With Boltzmann equation in PET-MAD, on a structure that the potential relaxed and DFT didn't, we obtain for Cs2GeS3 in C2/m (temperature: 300) a coherence (tunnelling) conductivity normalised to total κ_L at room temperature (BTE, MLIP force constants) of 23.00 %, a four-phonon scattering fraction for heat-carrying phonons at room temperature (BTE, MLIP) of 19.0 %, a cutoff MFP giving half of the total lattice thermal conductivity at room temperature by the BTE with a machine-learned force field of 7.5 nm, a BTE-calculated a-axis lattice thermal conductivity κ_L at room temperature using a machine learning potential (MLP) of 0.45 W/(m·K), a b-axis lattice thermal conductivity at room temperature (machine-learned interatomic potential, phonon BTE) of 0.62 W/(m·K) and a phonon thermal conductivity along the c axis at room temperature from the BTE with an ML potential of 0.38 W/(m·K). With r2SCAN meta-GGA, we obtain for Sr2ErBiO6 in P21/c an E_f of -2.70 eV per atom. With Boltzmann equation in r2SCAN, we obtain for Ga4CdSb4Se in R3m an off-diagonal share of the lattice thermal conductivity at room temperature from r2SCAN Boltzmann transport of 1.00 %, an anisotropy factor κ_lat(max)/κ_lat(min) at room temperature from the BTE with the r2SCAN meta-GGA of 1.67, a worst-direction phonon thermal conductivity k_ph at room temperature (Boltzmann transport, r2SCAN) of 7.71 W/(m·K), an average relative linewidth ⟨Γ/ω⟩ at room temperature from the r2SCAN phonon Boltzmann equation of 0.90 % and an orientationally averaged κ_lat at room temperature from r2SCAN of 11.14 W/(m·K). With Meep, on r2SCAN, we obtain for ZnAgCa3 in P21/m an ER of the wire-grid polarizer (WGP) at 365 nm of 7.3 dB and a WGP transmittance at 365 nm of 48 %. With isotropic Eliashberg theory in r2SCAN, we obtain for KRhAs in P4/nmm a superconducting transition temperature from isotropic Eliashberg theory of 0.0 K. With HSE06 hybrid DFT, we obtain for CdCu2SiTe2S2 in Fmm2 a volume per atom of 23.6 Å³ per atom. With r2SCAN meta-GGA, we obtain for In4HgP4S in R3m a BTE-calculated LTC along the a axis at room temperature using r2SCAN of 6.27 W/(m·K), a b-axis lattice thermal conductivity at room temperature from the Boltzmann transport equation with r2SCAN of 6.27 W/(m·K), a r2SCAN BTE lattice thermal conductivity along c at room temperature of 1.49 W/(m·K), a κ-weighted median phonon MFP (r2SCAN, BTE, 300 K) of 29.0 nm, a Tr(κ_L)/3 of the isotopically pure material at room temperature (BTE, r2SCAN functional) of 4.69 W/(m·K) and a four-phonon scattering fraction for heat-carrying modes at room temperature from the Boltzmann transport equation with r2SCAN of 23.8 %. With HSE06 hybrid DFT, we obtain for TcAg2Cl6 in R-3 (remark: without spin-orbit coupling) a minimum vertical separation between the two lowest conduction bands near the CBM (HSE06, up to 5 eV) of 0.07 eV and an in-plane averaged m_e* (HSE06) of 3.17 m0. Calculations on Ti2VO5 in C2/c (element: V) with PBEsol+U+V yield an average linear-response Hubbard U of 6.88 eV, an average metal–ligand intersite Hubbard V from linear response of 1.23 eV and a d-orbital contribution to the valence band maximum from PBEsol+U+V of 74 %. Calculations on Zn2BaO3 in Immm with r2SCAN meta-GGA yield a compression modulus of 128 GPa. Calculations on RbC3O3 (dirubidium rhodizonate) in C2/m with DD-RSH-CAM with spin-orbit coupling yield a computed DD-RSH-CAM minimum direct gap minus fundamental gap of 0.00 eV. With r2SCAN meta-GGA, we obtain for RuBaGe in P4/nmm an E_f of -0.51 eV per atom. With r2SCAN meta-GGA, we obtain for MoAl2O6 in P42/mnm a highest principal lattice thermal conductivity (LTC) at 600 K from an r2SCAN phonon BTE calculation of 5.80 W/(m·K). Calculations on A-neodymia with r2SCAN+rVV10 yield a volumetric mass density of 7.30 g/cc and a signed distance to the hull of all other phases (positive above) of -450 meV/atom. As measured, it has a density of 7.28 g/cm³ (hexagonal, theoretical density). Calculations on ZnCo4Hf3 in R-3m with r2SCAN meta-GGA yield an average screening contribution to the Co 2p3/2 shift of -0.07 eV. Calculations on Hg3WO6 in P-1 with HSE06, with r2SCAN's spin-orbit correction yield a computed band gap energy E_g of the photodiode material of 1.86 eV. With isotropic Eliashberg theory in r2SCAN, we obtain for ThB6 (thorium hexaboride) in Pm-3m a T_c (iso. Eliashberg, r2SCAN) of 0.1 K. In experiments on it, the superconducting temperature is 0.74 K. Calculations on chalcopyrite SnMgAs2 in I-42d with AMSET without the carriers' screening of phonons (r2SCAN's bands fitted to HSE06's, with spin-orbit coupling) yield an AMSET power factor at 600 K and optimal electron doping along the most favourable axis of 8.6 μW/(cm K²), an AMSET n-type conductivity at 600 K for n = 10¹⁹ cm⁻³ of 493 S/cm and an electron mobility at n = 10¹⁹ cm⁻³ and 600 K (AMSET) of 307 cm²/(V s). Calculations on half-Heusler CoVSb(331) surface with r2SCAN meta-GGA yield a surface energy σ of 1.39 J m⁻². Calculations on orthorhombic lead(II) chromate with Meep, on r2SCAN+rVV10 with the gap of HSE06 yield an ER of the wire-grid polarizer (WGP) at 248 nm of 19.0 dB and a WGP transmittance at 248 nm of 54 %. Calculations on ordered Hf0.75Zr0.25(10-12) surface in P63/mmc with r2SCAN meta-GGA yield a surface energy σ of 2.03 J m⁻². Calculations on Heusler InTiPd2 with Meep, on r2SCAN yield an ER of the wire-grid polarizer (WGP) at 365 nm of 37.4 dB and a WGP transmittance at 365 nm of 63 %. Calculations on SrGeSe2 in Pmc21 with HSE06 hybrid DFT yield a computed min. direct gap of 1.23 eV. With r2SCAN meta-GGA, we obtain for Ga3Co(001) surface in P42/mnm (NSP calculation) a surface energy σ of 1.18 J m⁻².